GGA-PBEsol run on Ru8Si in I4/mmm finished: DOS within ~0.2 eV of EF = 0.917 states/eV per atom, G_VRH = 149.9 GPa, aggregate Young's modulus Y (VRH) = 387.6 GPa, C11 = 505.4 GPa, C12 = 218.2 GPa, C13 = 214.8 GPa
r²SCAN+SOC run on trichromium silicide (Cr₃Si) in #225 (remark: doubtful) finished: DOS within ~0.2 eV of EF = 0.678 states/eV per atom, maximum spin magnetic moment on a single atom = 2.239 μ_B, maximum absolute site-resolved orbital moment m_orb = 0.014 μ_B
r²SCAN+rVV10 run on Cu1 Pd2 Sn1 in #225, on the lattice of Ni2CuSn finished: DOS within ~0.2 eV of EF = 0.308 states/eV per atom, Fermi-surface average of vF = 10.86 10⁵ m/s
r²SCAN-L run on Co1 Pd1 in #166, at 9 GPa finished: DOS within ~0.2 eV of EF = 1.036 states/eV per atom, Fermi-surface average of vF = 3.677 10⁵ m/s, spin polarization near EF = -74.86 %, maximum spin magnetic moment on a single atom = 1.917 μ_B; vs measured: Co1 Pd1 (alloy, Fm-3m) at ambient pressure: ordered moment = 2 μB (for Co, neutron diffuse scattering)
HSE06 hybrid DFT run on Ag3 Cu1 Li1 Zn4 in #44, +1.5% biaxial strain in the (010) plane, other dimensions held finished: DOS within ~0.2 eV of EF = 0.232 states/eV per atom, strain energy Es = 3.846 meV atom⁻¹, mean in-plane normal stress in the tension-positive convention = 2.634 GPa
OFR2 run on molybdenum diphosphide (MoP₂) in #12, +1.2% uniaxial strain along [001] finished: DOS within ~0.2 eV of EF = 0.232 states/eV per atom
r²SCAN+SOC run on ordered Ba₀.₅Ca₀.₅Ta₀.₅Nb₀.₅O₃ in #216, +3% uniaxial strain along [001] finished: DOS within ~0.2 eV of EF = 0.270 states/eV per atom, strain energy Es = 10.63 meV atom⁻¹, stress along the uniaxial loading direction (positive for tension) = 8.306 GPa
GGA-PBEsol run on WInO4 in Cmmm, +2% uniaxial strain along [010] finished: DOS within ~0.2 eV of EF = 0.229 states/eV per atom, strain energy Es = 3.602 meV atom⁻¹, stress along the uniaxial loading direction (positive for tension) = 4.923 GPa
GGA-PBEsol run on ordered ScRu₂Ga₀.₅In₀.₅ in #123 finished: DOS within ~0.2 eV of EF = 1.158 states/eV per atom
DFT-LDA run on Ca1 Fe1 Ir1 P2 in #119 finished: DOS within ~0.2 eV of EF = 0.388 states/eV per atom
r²SCAN+D3(BJ)-ATM+SOC run on Bi1 La1 Sb1 Y1 in #160, +2% uniaxial strain along [11-20] finished: DOS within ~0.2 eV of EF = 0.135 states/eV per atom
GGA-PBEsol run on Al4 Gd2 Ni1 Si2 in #139 finished: DOS within ~0.2 eV of EF = 0.398 states/eV per atom, spin polarization near EF = -20.71 %, maximum spin magnetic moment on a single atom = 6.801 μ_B
DFT-LDA run on Au1 C2 Ge1 Hf4 in #187, +1.5% biaxial strain in the (0001) plane finished: DOS within ~0.2 eV of EF = 0.451 states/eV per atom
HSE06 hybrid DFT run on Re3Ge in Pm-3n finished: DOS within ~0.2 eV of EF = 0.827 states/eV per atom
r2SCAN meta-GGA run on Mn4 Mo1 Ti1 in #216, +1.6% biaxial strain in the (001) plane (remark: doubtful: the average over energy may be far from the value at the Fermi level itself, and can even change the other way) finished: DOS within ~0.2 eV of EF = 1.449 states/eV per atom
GGA-PBEsol run on C5 Ta1 Ti4 in #87, at 15 GPa finished: DOS within ~0.2 eV of EF = 0.218 states/eV per atom